MACE-MPA-0 (machine-learned potential) run on CuCdAlS3 (Cm), -1% biaxial strain in the (001) plane finished: volume = 21 Å³ per atom
DD-r2SCANH run on BaCd2F6 (Immm) finished: theoretical band gap = 8.5 eV
r²SCAN run on Sn4SSe2Te (Cmmm), on the lattice of Pb4SSe2Te (remark: without LO-TO splitting) finished: top optical phonon = 141 cm⁻¹
PBEsol+SOC run on PbSc2RuO6 (R3) finished: net moment = 0.2 μB per atom
PBEsol run on FeGe3Ni4 (P4/mmm) finished: volume = 12 Å³ per atom
RS-DDH run on ordered Sc0.5Al0.5N (P3m1), -1.6% equibiaxial strain in (0001) finished: theoretical band gap = 4.4 eV
DD-r2SCANH run on defect chalcopyrite CdIn2Te4 finished: theoretical smallest direct gap = 1.845 eV [experimental value: smallest direct gap 1.25 eV (293 K, unpolarized, optical absorption)]
PET-OMAD-S (machine-learned potential) run on TaTiW2 (Pm) finished: volume = 16 Å³ per atom
PBEsol run on BeGePAs (I212121) finished: energy of formation = -0.2 eV per atom
PBEsol run on AlInSe3TeZn (P1) finished: bulk modulus = 37 GPa
PET-OMat-S (machine-learned potential) run on FePt (P4/nmm) finished: volume = 14 Å³ per atom [experimental value: FePt (P4/mmm): volume 13.80 Å³/atom (diffraction)]
r²SCAN run on AlGaS3 (Cc), +0.5% uniaxial deformation along [001] finished: energy relative to the unstrained cell = 0.141 meV/atom, uniaxial stress, positive in tension = 0.423 GPa
PBEsol run on AgIn4Sb (C2/m) finished: energy of formation = 0.1 eV per atom
OFR2 run on Co3CuAl2 (P4mm), +3% biaxial strain in the (001) plane finished: density of states within about 0.2 eV of the Fermi level = 0.718 states/eV per atom, spin polarisation near the Fermi level = -38.95 %, largest spin moment on one atom = 1.528 μB, energy relative to the unstrained cell = 8.789 meV/atom, mean in-plane stress, positive in tension = 4.317 GPa
SCAN+rVV10 run on zinc-blende TeZn, +1.5% [001]/[110] shear strain finished: energy relative to the unstrained cell = 0.788 meV/atom, shear stress = 0.551 GPa
HSE12s run on CaRh2SnTl (I4mm), at a pressure of 5 GPa finished: density of states within about 0.2 eV of the Fermi level = 0.333 states/eV per atom